DFT results

Measurements on NbSn0.3333 (alloy, Pm-3n) find a formation enthalpy of -21.59 kJ/mol (298 K, Knudsen effusion mass spectrometry at high temperature).
Q: What does r²SCAN give for A15 triniobium tin?
A: The E_form is -0.23 eV/atom.

Q: What does r2SCAN+rVV10 give for tetragonal CsPd₅TlTe₂ (cesium palladium thallium telluride) (P4/mmm, No. 123)?
A: The E_form is -0.38 eV/atom.